First-principles data

formula, symmetry, experiment, method, "calculated direct gap Eg,dir [eV]"
C, R-3, C (Fd-3m): smallest direct gap 7.3 eV (ultraviolet reflectance with Kramers-Kronig analysis), PBE0@PBE, 6.744